First-principles data

crystal; symmetry; case; functional; result; expt.
Ni7Pt; Fm-3m; Pd-for-Ni substitution (next to 12 Ni), 1 in 28; PBE; "unit cell dimension a 7.211 angstrom; average of the 12 shortest interatomic distances from the doping site 2.599 angstrom; change in average atomic volume 1.158 %"; -
rutile titanium(IV) oxide; -; Ga-for-Ti substitution, 1 in 8; PBEsol; "unit cell dimension a 4.591 angstrom; unit cell dimension c 2.948 angstrom; average of the 6 shortest interatomic distances from the doping site 1.983 angstrom; change in average atomic volume 0.048 %"; -
Mg2AlB6; P6/mmm; -; PBEsol; "unit cell dimension a 3.040 angstrom; unit cell dimension c 10.21 angstrom"; -
Ta4NbN5; P-6m2; Mo substituting for Nb, 1 in 4; r²SCAN; "unit cell dimension a 2.936 angstrom; unit cell dimension c 14.39 angstrom; average of the 6 shortest interatomic distances from the doping site 2.218 angstrom; change in average atomic volume -0.401 %"; -
Sr2AgAuBi2; P-6m2; -; PBE; "unit cell dimension a 4.921 angstrom; unit cell dimension c 8.818 angstrom; D_calc 8.063 g/cm³; mean nearest-neighbor separation 3.092 angstrom; shortest interatomic distance 2.841 angstrom"; -
gallium monoarsenide; Cmc21; -; LDA; "unit cell dimension a 3.971 angstrom; cell length b 6.871 angstrom; unit cell dimension c 6.543 angstrom; D_calc 5.381 g/cm³; mean nearest-neighbor separation 2.435 angstrom; average bond length from Ga to its 4 closest atoms 2.438 angstrom"; GaAs (cubic, F-43m): density 5.32 g/cm³ (298 K)
rutile tungsten(IV) oxide; -; -; PBE; "unit cell dimension a 5.007 angstrom; unit cell dimension c 2.708 angstrom; D_calc 10.56 g/cm³; mean nearest-neighbor separation 1.985 angstrom; shortest interatomic distance 1.985 angstrom"; WO2 (P21/c): density 11.05 g/cm³
Fe6Co5Ni; Pmmm; Zn-for-Co substitution (site 3 of 3), 20% Zn; PBE; "unit cell dimension a 2.882 angstrom; cell length b 5.683 angstrom; unit cell dimension c 8.591 angstrom; average of the 8 shortest interatomic distances from the doping site 2.535 angstrom; change in average atomic volume 1.780 %"; -
Hf2TiNbN4; Pmn21; -; PBE; "unit cell dimension a 3.062 angstrom; cell length b 10.82 angstrom; unit cell dimension c 5.294 angstrom"; -
MgPbSSe; R3m; -; PBE; "unit cell dimension a 4.034 angstrom; unit cell dimension c 20.28 angstrom; D_calc 5.970 g/cm³; mean nearest-neighbor separation 2.795 angstrom; shortest interatomic distance 2.667 angstrom"; -
LaRu3C2; P6/mmm; -; PBE; "unit cell dimension a 5.560 angstrom; unit cell dimension c 2.919 angstrom; D_calc 9.905 g/cm³; mean nearest-neighbor separation 2.294 angstrom; average bond length from La to its 20 closest atoms 3.139 angstrom"; -
In8TeSSe6; R3m; -; r²SCAN+D3(BJ); "unit cell dimension a 8.079 angstrom; unit cell dimension c 25.57 angstrom"; -
Mo2SSe3; P2/m; -; r²SCAN+D3(BJ); "unit cell dimension a 5.656 angstrom; cell length b 3.268 angstrom; unit cell dimension c 12.87 angstrom; D_calc 6.435 g/cm³; mean nearest-neighbor separation 2.462 angstrom; interaxial angle β in the conventional cell 90.49 deg"; -
Sn3Ge2Si; P3m1; -; PBEsol; "unit cell dimension a 4.274 angstrom; unit cell dimension c 10.64 angstrom"; -
Hf3S4Se2; Cm; -; PBE+D3(BJ); "unit cell dimension a 13.35 angstrom; cell length b 3.637 angstrom; unit cell dimension c 8.619 angstrom"; -
potarite (PdHg); P4/mmm; Cd-for-Hg substitution, 1 in 16; PBEsol; "unit cell dimension a 3.031 angstrom; unit cell dimension c 3.712 angstrom; average of the 12 shortest interatomic distances from the doping site 2.891 angstrom; change in average atomic volume -0.198 %"; -
TiSSe; P3m1; -; PBE+D3(BJ); "unit cell dimension a 3.417 angstrom; unit cell dimension c 5.723 angstrom; D_calc 4.559 g/cm³; mean nearest-neighbor separation 2.451 angstrom; mean interlayer d-spacing 5.723 angstrom"; -
Si3Ge2Sn; P3m1; -; PBEsol; "unit cell dimension a 4.021 angstrom; unit cell dimension c 9.912 angstrom"; -
LiAg7; Fm-3m; -; LDA; unit cell dimension a 7.960 angstrom; -
Rb2PtC2; P-3m1; -; PBE; "unit cell dimension a 5.476 angstrom; unit cell dimension c 5.234 angstrom; D_calc 4.764 g/cm³; mean nearest-neighbor separation 2.189 angstrom; average bond length from Pt to its 2 closest atoms 1.979 angstrom"; a = 5.369, c = 5.224 Å (diffraction)
Pb3SnS4; P4/mmm; Bi substituting for S (next to 2 Pb and 4 Sn), 25% Bi; r²SCAN; "unit cell dimension a 4.261 angstrom; unit cell dimension c 12.33 angstrom; average of the 6 shortest interatomic distances from the doping site 3.085 angstrom; change in average atomic volume 6.814 %"; -
rock-salt cadmium monoxide; -; Cl-for-O substitution, 1 in 16; PBE; "unit cell dimension a 4.847 angstrom; average of the 6 shortest interatomic distances from the doping site 2.618 angstrom; change in average atomic volume 4.070 %"; -
AlTaN2O; Cc; -; PBE; "unit cell dimension a 9.954 angstrom; cell length b 6.105 angstrom; unit cell dimension c 5.454 angstrom"; -
In3GaSe3S; P3m1; P-for-S substitution, 1 in 4; PBE+D3(BJ); "unit cell dimension a 3.946 angstrom; unit cell dimension c 16.25 angstrom; average of the 3 shortest interatomic distances from the doping site 2.513 angstrom; change in average atomic volume -0.507 %"; -
AgO; P42/mmc; N substituting for O, 1 in 16; PBE; "unit cell dimension a 3.286 angstrom; unit cell dimension c 5.549 angstrom; average of the 4 shortest interatomic distances from the doping site 2.101 angstrom; change in average atomic volume -0.634 %"; -
antimony orthophosphate; P21/m; -; PBE+D3(BJ); "unit cell dimension a 4.726 angstrom; cell length b 6.846 angstrom; unit cell dimension c 5.051 angstrom"; a = 5.103, b = 6.772, c = 4.744 Å (monoclinic layered, 300 K, powder XRD, on the paper's own axes)
ReRu3; P63/mmc; Cd-for-Re substitution, 1 in 6; PBE; "unit cell dimension a 5.491 angstrom; unit cell dimension c 4.351 angstrom; average of the 12 shortest interatomic distances from the doping site 2.772 angstrom; change in average atomic volume 1.271 %"; -
CdHgSTe; P3m1; under +0.8% of biaxial strain in the (0001) plane (on the ordered crystal's own axes); PBEsol; "unit cell dimension a 4.408 angstrom; unit cell dimension c 7.132 angstrom"; -
Pb2Si; Imm2; -; PBE; "unit cell dimension a 4.509 angstrom; cell length b 13.89 angstrom; unit cell dimension c 6.694 angstrom; D_calc 7.010 g/cm³; mean nearest-neighbor separation 2.779 angstrom; shortest interatomic distance 2.722 angstrom"; -
W2S3Te; Pmn21; P substituting for Te, 1 in 4; PBE+D3(BJ); "unit cell dimension a 3.222 angstrom; cell length b 5.563 angstrom; unit cell dimension c 12.47 angstrom; average of the 3 shortest interatomic distances from the doping site 2.433 angstrom; change in average atomic volume -2.533 %"; -
GaNO4; I-4; Cd-for-Ga substitution, 1 in 4; PBEsol; "unit cell dimension a 4.672 angstrom; unit cell dimension c 6.369 angstrom; average of the 4 shortest interatomic distances from the doping site 2.156 angstrom; change in average atomic volume 4.646 %"; -
Ga4P2AsSb; R3m; Sn-for-Sb substitution, 1 in 4; PBE; "unit cell dimension a 4.039 angstrom; unit cell dimension c 40.22 angstrom; average of the 4 shortest interatomic distances from the doping site 2.597 angstrom; change in average atomic volume -0.314 %"; -